DFT results

DFT-PBEsol run on orthorhombic RbAuS (#63) finished: volume = 29.4 Å³/atom [measured: volume = 29.63 Å³/atom (diffraction)]
revPBE run on bcc W finished: density of states within about 0.2 eV of the Fermi level = 0.445 states/eV per atom, mean Fermi velocity = 7.858 10⁵ m/s